DFT results

NaCl-type gallium monotelluride (-3% uniaxial strain along [111]) was studied in DFT (LDA), where its V/N equals 24.0 Å3/atom. In experiments on unstrained GaTe (C2/m), the volume is 29.94 Å³/atom (diffraction).

BiSbSTe2 [C2/m] was studied in HSE06+D3(BJ), where its V/N equals 29.2 Å3/atom.

Within hybrid DFT (HSE06), PbGe2Si5 [P3m1] is found to have a V/N of 22.7 Å3/atom.

ZnRuNbHf [I4/mmm] was studied in optB86b-vdW, where its V/N equals 16.6 Å3/atom.

WRu3Cu2 [P4/mmm] was studied in hybrid DFT (HSE06), where its V/N equals 13.4 Å3/atom.

ZnZrMg [P4/nmm] was studied in DFT (PBEsol), where its V/N equals 19.1 Å3/atom.

Within DFT (r2SCAN), CrAu4 [I4/m] (remark: not the ground state) is found to have a V/N of 17.1 Å3/atom.

Within rMS-RPBEl, InAg2ScO4 [P-3m1] is found to have a V/N of 14.8 Å3/atom.